Volume: calculated and measured

C6H16Br4N2Pb (P21/c): calculated: r2SCAN+rVV10 13.02 Å³/atom | measured: 13.35 Å³/atom (173 K, diffraction)
K3B6O10Cl (R3m): calculated: DFT-PBEsol 13.02 Å³/atom; DFT (r2SCAN) 12.98 Å³/atom; LAK 12.91 Å³/atom; hybrid DFT (HSE06) 13.13 Å³/atom; r2SCAN0 12.8 Å³/atom; revPBE 14.03 Å³/atom; DFT (LDA) 12.39 Å³/atom; optB88-vdW 13.01 Å³/atom | measured: 12.99 Å³/atom (296 K, diffraction); 12.91 Å³/atom (293 K, diffraction)
Hg3Tl (Pm-3m): calculated: DFT-PBEsol 25.15 Å³/atom; PET-OMat-S (machine-learned potential) 29.4 Å³/atom; DFT (r2SCAN) 27.31 Å³/atom | measured: 24.72 Å³/atom (diffraction)
B2 ScRh (Pm-3m): calculated: r2SCANh 16.45 Å³/atom; DFT (r2SCAN) 16.54 Å³/atom; r2SCAN+D4 16.37 Å³/atom; DFT-PBEsol 16.19 Å³/atom; HSE06+D3 15.67 Å³/atom; hybrid DFT (HSE06) 16.47 Å³/atom; PET-OMAD-S (machine-learned potential) 16.13 Å³/atom; PBE0 16.47 Å³/atom | measured: 16.45 Å³/atom (diffraction)
Ba3Zn3(TeO6)(PO4)2 (P321): calculated: DFT-PBE 14.99 Å³/atom; DFT (r2SCAN) 14.35 Å³/atom; r2SCAN+rVV10 14.14 Å³/atom; MACE-MPA-0 (machine-learned potential) 15.02 Å³/atom; hybrid DFT (HSE06) 14.49 Å³/atom; PBE+D3 15.03 Å³/atom | measured: 14.28 Å³/atom (293 K, diffraction)
CePd3As2 (C2/m): calculated: DFT (r2SCAN) 18.35 Å³/atom | measured: 18.14 Å³/atom (diffraction)
Ba2PrCu3O7 (Pmmm): calculated: DFT-PBEsol 13.25 Å³/atom; CHGNet 0.3.0 (machine-learned potential) 14.12 Å³/atom | measured: 13.70 Å³/atom (diffraction); 13.85 Å³/atom (diffraction)
YbPd2Al3 (P6/mmm): calculated: DFT-PBE 18.01 Å³/atom; DFT (r2SCAN) 17.61 Å³/atom | measured: 17.49 Å³/atom (90 K, diffraction)